Simulation summary

We ran HSE06@PBE on Zn3SeTe2(11-20) (P3m1, no. 156) (8.5 Å thick film) and found that its theoretical band gap is 2.56 eV.
We ran HSEsol on SnSb2Te4 (R-3m, no. 166) and found that its theoretical band gap is 0.24 eV.
When tin monophosphide (SnP) (I4mm, no. 107) is calculated with PBEsol, the theoretical band gap is 0.00 eV.
Experimentally, HfTiO4 (orthorhombic, Pbcn) has an optical gap of 3.42 eV (film, annealed, indirect allowed transition, XPS Hf:Ti 0.38:0.62, optical absorption). When the (010) surface of hafnium titanate (HfTiO4) (Pc, no. 7) (5.3 Å thick film) is calculated with HSE06 (remark: doubtful: the cells may differ in a second way, such as a distortion that only some of them made, so their differences needn't come from the stated change), the theoretical band gap is 5.45 eV.
When Ge3Sn (P3m1, no. 156) is calculated with PBEsol, the theoretical band gap is 0.00 eV.
When PbBr2 (Pnma) is measured, the band gap is 4.1 eV (8 K, two-photon excitation spectroscopy). When lead bromide (PbBr2) (Cmce, no. 64) is calculated with rev-vdW-DF2 (remark: doubtful: a label or description may not fit the structure that was computed), the theoretical band gap is 2.40 eV.
When Ba2OS(11-20) (P3m1, no. 156) (9.2 Å thick film) is calculated with LDA, the theoretical band gap is 2.02 eV.
Measurements on bulk Mo0.5Ru0.5 (alloy) find a band gap of 0 eV (a metal, no gap). We ran r2SCAN on the (11-20) surface of MoRu (P-6m2) (5.5 Å film) and found that its theoretical band gap is 0.00 eV.